Pb3(B3O7)(NO3) in Pnma by r2SCAN0 => lattice constant a 10.327 angstrom, b 7.914 angstrom, c-axis lattice parameter 11.165 angstrom [experiment: a = 10.348, b = 7.891, c = 11.212 Å (293 K, diffraction, on the paper's own axes)]
zincblende ZnS in F-43m by vdW-DF3-opt2 => C33 101 GPa, C44 46.8 GPa, C66 46.8 GPa [experiment: C44 46.2 GPa (cubic ZnS structure)]
barium bismuth indium sulfide (Ba<sub>2</sub>BiInS<sub>5</sub>) in Cmc2<sub>1</sub> by DFT (LDA) => calculated direct gap E<sub>g</sub>^dir 1.69 eV
Er-Au compound ErAu in Pm-3m by rev-vdW-DF2 => heat of formation -0.93 eV per atom
layered LiCoO2 in R-3m by PBE+D3 (remark: without LO-TO splitting) => maximum zone-center phonon frequency (no LO-TO splitting) 585 cm^-1 [experiment: highest zone-centre phonon 595 cm⁻¹ (rhombohedral layered, Raman spectroscopy)]
C54 TiSi<sub>2</sub> in Fddd by vdW-DF-cx => heat of formation -0.62 eV per atom [experiment: formation enthalpy -42.9 kcal/mol (orthorhombic)]
lead copper oxide (PbCu<sub>2</sub>O<sub>2</sub>) in C2/c, r2SCAN-optimized structure by an optimally tuned hybrid with spin-orbit coupling => calculated energy gap 1.70 eV [experiment: band gap 1.7 eV (powder, optical measurement)]
cubic spinel ZnGa<sub>2</sub>O<sub>4</sub> by r2SCAN+D3 => maximum phonon frequency at Γ with the non-analytical term correction 717 cm^-1
PtTe in R-3m by LAK => heat of formation -0.39 eV per atom
blue bronze K<sub>3</sub>Mo<sub>10</sub>O<sub>30</sub> by optB88-vdW => lattice constant a 18.325 angstrom, b 7.579 angstrom, c-axis lattice parameter 9.938 angstrom, β 117.84 degrees
sillenite Bi<sub>12</sub>TiO<sub>20</sub> by r2SCANh => lattice constant a 10.195 angstrom [experiment: a = 10.202 Å (293 K, diffraction)]
body-centered orthorhombic BeH<sub>2</sub> by DFT-HSE06 => volume 7.8 A^3/atom [experiment: volume 8.09 Å³/atom (diffraction)]
L12 Pd<sub>3</sub>Sn in Pm-3m by revPBE => heat of formation -0.49 eV per atom
FePS<sub>3</sub> in C2/m by B3LYP (remark: it relaxed far from the starting structure) => calculated direct gap E<sub>g</sub>^dir 2.87 eV
aluminum bromide (AlBr<sub>3</sub>) in P2<sub>1</sub>/c by LAK => volume 32.9 A^3/atom [experiment: volume 34.16 Å³/atom (293 K, diffraction)]
praseodymium aluminum oxide (PrAlO<sub>3</sub>) in R-3c by r2SCAN+D4 => ε<sub>s</sub> 23.1 [experiment: static permittivity 25 (approximate)]